Simulation summary

- ordered Ge0.625Si0.375 [Cm], +2% biaxial strain in the (010) plane: Tersoff (force field) lowest optical phonon frequency at Γ (imaginary shown as negative) 120.2 cm-1
- Y4PAsBi2 [P2/m], on the lattice of Sc4PAsBi2: HSE06 calculated band-gap energy 0.00 eV
- LiCuInAlTe2S2 [P1]: r²SCAN volume 24.8 A^3/atom
- ordered In0.8Al0.2P0.8Sb0.2 [Imm2], -0.75% uniaxial strain along [010]: OFR2 calculated E_g^dir 0.391 eV
- ordered Ba0.5Sr0.5Zn2 [P6/mmm]: GGA-PBEsol (remark: without LO-TO splitting) highest phonon wavenumber at q = 0 (without LO–TO splitting) 154 cm-1
- SrMg4Sc [F-43m]: r2SCAN+D3(BJ) D(E) averaged from about 0.2 eV below to about 0.2 eV above E_F 0.725 states/eV per atom
- BiRhCl6 [C2]: rVV10 lowest optical phonon frequency at Γ (imaginary shown as negative) -35.70 cm-1
- germanium diselenide [R-3m]: rVV10 lowest optical phonon frequency at Γ (imaginary shown as negative) 91.57 cm-1
- Li5CuO4 [C2/m]: GGA-PBEsol (remark: without LO-TO splitting) highest phonon wavenumber at q = 0 (without LO–TO splitting) 636 cm-1
- PtNiGeSi [Pmc21]: GGA-PBEsol ΔH_f -0.52 eV per atom
- YZr2N3 [I4/mmm], -0.5% biaxial strain in the (001) plane: HSE06 lowest optical phonon frequency at Γ (imaginary shown as negative) 179.9 cm-1
- magnesium boron nitride [P4/mmm]: r²SCAN calculated E_g^dir 0.870 eV
- CuGaSeS [Cc]: GGA-PBEsol ΔH_f -0.54 eV per atom
- Rb2InBiIBr5 [P1]: PET-OMat-S (machine-learned potential) ΔH_f -1.26 eV per atom
- potassium azide [R-3m]: evGW@r2SCAN (remark: doubtful: differences from other cells or methods may come from unequal k-meshes, smearings or other settings) calculated E_g^dir 8.078 eV
- zirconium molybdate [P-3m1]: rVV10 (remark: doubtful: it relaxed to a cell whose proportions differ from the given one's by over 8%) volume 16.0 A^3/atom; vs experiment: ZrMo2O8 (C2/c): volume 13.00 Å³/atom (diffraction)